Crystal  Symmetry  Case  Functional  Remark  Result  experiment
antifluorite K2Te  -  -  HSE06@PBE  -  calculated widest gap in the density of states around EF 2.895 eV; calculated E_gap (HOMO-LUMO) 2.895 eV  -
W3MoO8  Imm2  -  PET-MAD-S 1.6+D3(BJ) (machine-learned potential)  -  bulk modulus K 95 GPa  -
Al4As3P  P-43m  -  GW (G₀W₀@PBE)  -  calculated energy band gap 1.89 eV  -
Pd4Ni2Si3  Amm2  (010) facet, 5.3 Å thin film  MACE-MPA-0 (machine-learned potential)  -  γ_surf 1.69 J/m²  -
Zn4SSe2Te  P3m1  -  PBEsol+D3  -  calculated minimum direct energy gap 0.268 eV  -
FeB-type TiSi  Pnma  Sb substituting for Si, 1 out of 16  PBE  -  cell parameter a 6.572 Å; cell length b 3.686 Å; unit-cell parameter c 5.040 Å; average distance from the dopant site to its 9 nearest neighbors 2.711 Å; atomic volume change ΔΩ/Ω0 2.254 %  -
WVS2Se2  P3m1  -  LDA  -  density of electronic states g(E) within roughly 0.4 eV on either side of the Fermi level 0.353 states/eV per atom; degree of spin polarisation around EF -10.26 %; maximum spin magnetic moment on a single atom 0.770 μB  -
zincblende CdS  F-43m  (110) facet, 6.2 Å thin film  PBE  -  electron affinity 4.15 eV  CdS (P63mc): electron affinity 4.5 eV (n-type)
LiAgF2  Pmn2_1  (110) facet, 8.5 Å thin film  LDA  -  electron affinity 5.17 eV  -
Hf4NbC3N2  Imm2  -  PBEsol  without LO-TO splitting  highest Γ-point phonon frequency 642 1/cm  -
CrTiHfN3  Imm2  (010) facet, 6.5 Å thin film  r2SCAN  -  nearest-neighbor distance averaged over all atoms 2.099 Å; slab thickness between the outermost nuclei 4.454 Å; shortest interatomic contact 2.018 Å  -
Heusler LiAg2Sn  -  -  PBE  -  density of electronic states g(E) within roughly 0.2 eV on either side of the Fermi level 0.226 states/eV per atom; mean magnitude of the group velocity on the Fermi surface 12.29 10⁵ m/s  -
In5GaN3As3  P31m  Ge substituting for In (3-fold site), 20% Ge substitution  RPBE  -  density of electronic states g(E) within roughly 0.4 eV on either side of the Fermi level 0.186 states/eV per atom  -
LiZnSb  P63mc  (11-20) surface, 8.7 Å film  PET-OMAD-S (machine-learned potential)  -  γ_surf 0.55 J/m²  -
HfTiZr2O8  P-42m  neutral missing Zr atom, 24-atom host supercell, chemical potentials taken from the elemental phases  SevenNet-0 (machine-learned potential)  -  formation energy E_f 15.55 eV  -
wolframite InTaO4  P2/c  neutral antisite Ta on the In sublattice, 24-atom host supercell, chemical potentials taken from the elemental phases  MACE-MPA-0+D3(BJ) (machine-learned potential)  -  formation energy E_f -1.59 eV  -
HfZrS4  C2/m  2D sheet, N = 2 layers  HSE06@PBE  -  calculated energy band gap 1.98 eV  -
rutile TiO2  -  (100) facet, 11.6 Å thin film  LDA  -  electron affinity 5.98 eV  TiO2 (rutile, P42/mnm): electron affinity 3.9 eV (approximate)
LaZnPt4  Cmmm  -  PBE  doubtful: it includes the strain energy of another functional's geometry  alloy formation enthalpy from the P6/mmm parent compounds LaZn5 and LaPt5 -168.6 meV atom⁻¹  -
ZrPt  Cmcm  (001) surface, 8.5 Å film  PBEsol  -  work function 4.16 eV  -
Cd2HgSTe2  Imm2  (010) facet, 4.5 Å thin film  r2SCAN  -  electron affinity 4.15 eV  -
Na2Li4CdCl8  I4/mmm  -  PBE  -  atomic volume 21.0 A^3/atom  -
TiRuO4  P-421m  -  MACE-MPA-0 (machine-learned potential)  -  atomic volume 10.8 A^3/atom  -
Cs3RbCl4  Pm-3m  -  PBEsol  -  direction-averaged optical dielectric constant 2.473; long-wavelength refractive index n∞ averaged over polarisation directions 1.573; optical anisotropy Δn (ne − no) 0.000  -
LaGa2  Imma  -  optB86b-vdW  doubtful: it includes the strain energy of another functional's geometry  E_f -0.67 eV atom⁻¹  LaGa2 (P6/mmm): formation enthalpy -207 kJ/mol (298.15 K, liquid gallium solution calorimetry)
Ge2SSe  P2_1/m  -  rev-vdW-DF2  -  directional harmonic mean hole mass ⟨1/mh*⟩⁻¹ 0.480 m0  -
YAgTe2  P-42_1m  (100) facet, 6.9 Å thin film  PBEsol  -  electron affinity 4.05 eV  -
1T-NiTe2  -  (10-10) facet, 13.3 Å thin film  PBEsol  -  γ_surf 0.62 J/m²  -
rocksalt SrO  Fm-3m  -  PBE  -  atomic volume 17.6 A^3/atom  volume 14.99 Å³/atom (diffraction)
Al  Fm-3m  (111) facet, 6.9 Å thin film  RPBE+D3  -  work function 3.81 eV  work function 4.24 eV (fcc, single crystal, (111) face)
Mg2Zn3CdO6  Cm  -  PBE  -  average electron effective mass 0.20 m0  -
L11 NiCu  -  (10-10) facet, 5.6 Å thin film  PBEsol  -  density of electronic states g(E) within roughly 0.2 eV on either side of the Fermi level 1.298 states/eV per atom  -